Within r²SCAN, Sn2ZrTiO6 (Pmm2) (+3% uniaxial strain along [010]) (remark: doubtful) is found to have a hole effective mass m_h* harmonically averaged over directions of 0.528 m₀. vacancy-ordered double perovskite rubidium hexachlorohafnate was studied in PBE, where its Voigt–Reuss–Hill shear modulus equals 5.07 GPa, its VRH Young's modulus equals 13.00 GPa, its c11 equals 15.35 GPa, its c12 equals 7.23 GPa and its c44 equals 5.89 GPa. Within PET-MAD-S 1.6 (machine-learned potential), BaPtSi3 (I4mm) (uniaxial strain ∥ [001]: -1.5%, transverse dimensions constant) (remark: without LO-TO splitting) is found to have a highest-frequency Γ mode without LO–TO splitting of 347 cm-1. Within LAK, fluorite-type cobalt disilicide (Fm-3m) (at 1.5 GPa) is found to have a volume per atom of 12.6 Å³ per atom. In the lab, CoSi2 (Fm-3m) at ambient pressure shows a volume of 12.87 Å³/atom (diffraction). ScGaS3 (R3c) was studied in PBE, where its computed band gap E_g equals 1.46 eV. Within CHGNet 0.3.0 (machine-learned potential), SiGe3 (P3m1) ((0001) biaxial strain, ε = +3%) is found to have a ΔE vs. the undeformed cell of 6.069 meV atom⁻¹ and a direction-averaged in-plane stress σ_ip (positive for tension) of 1.375 GPa. α-chromium sesquioxide (at 7.5 GPa) was studied in rigid-ion Morse (force field), where its volume per atom equals 9.5 Å³ per atom. Experimentally, Cr2O3 (R-3c) at ambient pressure has a volume of 9.64 Å³/atom (diffraction). Within MACE-MPA-0 (machine-learned potential), In5Al2Sb7 (R3m) is found to have a frequency of the lowest Γ-point optical mode (negative values denote imaginary frequencies) of 20.16 cm-1. TaNbO5 (P2/m) ((100) biaxial strain, ε = -0.5%) was studied in PBEsol, where its maximum first-shell Ta–neighbour separation r_max equals 2.053 angstrom and its out-of-plane strain ε_⊥ for the (100) orientation equals -0.040 %. InAl2BAs4 (R3m) was studied in LDA, where its frequency of the lowest Γ-point optical mode (negative values denote imaginary frequencies) equals 41.81 cm-1. AlNbSb2Cl2 (P2/m) was studied in PBE+D3(BJ), where its volume per atom equals 23.1 Å³ per atom. YScIn4N6 (Cm) was studied in mBJ (remark: doubtful), where its hole effective mass m_h* harmonically averaged over directions equals 2.109 m₀. Pb2SnTiO6 (P4mm) ((001) biaxial strain, ε = -1.5%) was studied in PBE, where its ΔE vs. the undeformed cell equals 0.817 meV atom⁻¹. rock salt scandium monophosphide (Fm-3m) (at 12 GPa) was studied in PBEsol (remark: without LO-TO splitting), where its highest-frequency Γ mode without LO–TO splitting equals 384 cm-1. Sr2HfNbO6 (P4/mmm) was studied in r²SCAN, where its volume per atom equals 13.5 Å³ per atom. Within PBEsol, BaAg2GeS4 (I-42m) is found to have an electron effective mass of 0.20 m₀.